Simulation summary

Formula; Symmetry; Case; Theory; Remark; Atomic volume [Å³/atom]; measured
4H-zinc sulfide; -; P = 7.5 GPa; hybrid DFT (HSE06); doubtful: the cell may not be fully relaxed; 18; ZnS (4-layer polytype, P63mc) at ambient pressure: volume = 19.81 Å³/atom (diffraction)
Y3Lu3Al2O2; Fmmm; -; r2SCAN+rVV10; -; 20; -